Simulation summary

MnI2·2H2O (Cm); r2SCAN+rVV10; total magnetic moment per atom: 0.0 Bohr magnetons per atom
MnNiCl₄ (P2₁2₁2); r2SCAN+U+rVV10; largest atomic magnetic moment: 4.45 μB; magnetisation μ_0M: 0.00 T; energy advantage of parallel spin alignment over the best alternative arrangement: -43 meV per magnetic atom
TaTiCa₂O₆ (P2₁/c); r2SCAN meta-GGA; largest atomic magnetic moment: 0.51 μB; magnetisation μ_0M: 0.00 T; abs((N_↑ − N_↓)/(N_↑ + N_↓)) at E_F: 0.0 %; energy advantage of parallel spin alignment over the best alternative arrangement: -7 meV per magnetic atom
CdBr₂ (Pnnm); r2SCAN meta-GGA; total magnetic moment per atom: 0.0 Bohr magnetons per atom
MoS2 (C2/m); HSE06 hybrid DFT; computed band gap: 0.0 eV
Ga₂HgZrLu (Cmmm); r2SCAN meta-GGA; computed band gap: 0.0 eV
Ca7Zr3Sb2O18 (P1); r2SCANh; computed minimum direct band gap: 5.29 eV; D_calc: 4.68 g/cm3
Pr2MoO6 (I41/acd); r2SCAN meta-GGA (remark: 4f levels left out); computed band gap: 2.9 eV
VCsBr₃ (P6₃/mmc); r2SCAN+rVV10; D_calc: 4.59 g/cm3; cohesive energy: 3.70 eV per atom
SnGaBa₃H₅ (R3m); HSE06 hybrid DFT; computed band gap: 1.0 eV
GaLaN₂ (I4̄2d); HSEsol; V/N: 14 A^3/atom
anatase HfO₂; HSE06 hybrid DFT; computed minimum direct band gap: 6.39 eV; vs measured: HfO2 (phase not stated): smallest direct gap 5.9 eV
CuLuTeSe (P3m1); r2SCAN meta-GGA; V/N: 25 A^3/atom
1T-TaS2 (P-3m1); r2SCAN+rVV10; formation energy: -1.2 eV per atom; vs measured: TaS2 (P63/mmc): formation enthalpy -354 kJ/mol (powder, Kubaschewski's thermochemical tables)
Ba₇BrClF₁₂ (P6̄); r2SCAN meta-GGA; formation energy: -4.0 eV per atom
NbBiRa₂O₆ (R3̄); HSE06 hybrid DFT; computed band gap: 3.4 eV
Mn3Os (Immm); r2SCAN meta-GGA; V/N: 14 A^3/atom
ReCs₂Br₆ (Fm3̄m); DFT (PBE); V/N: 38 A^3/atom
Cu3Au-type Pt₃Ti; DFT (PBE); shear modulus: 111 GPa; modulus of elasticity: 288 GPa
Zn₅Cu₆Ir₆Gd₂ (R3̄m); r2SCAN meta-GGA; shear modulus: 63 GPa; modulus of elasticity: 166 GPa
Hf₂Y₂O₇ (P1); r2SCAN meta-GGA; D_calc: 7.66 g/cm3; cohesive energy: 7.56 eV per atom
PdNaRbH₂ (P4/nmm); r2SCAN meta-GGA; D_calc: 3.78 g/cm3; ΔE vs. competing phases: 53 meV atom⁻¹; cohesive energy: 2.37 eV per atom
Ni₈FeY₃ (R3̄m); r2SCAN meta-GGA; D_calc: 7.63 g/cm3; cohesive energy: 4.80 eV per atom; D(E_F): 0.87 per eV per atom
K₂Ge₄O₉ (P6₃/m); G₀W₀@r2SCAN; computed smallest vertical QP gap minus fundamental QP gap (G₀W₀ without e–h interaction): 0.21 eV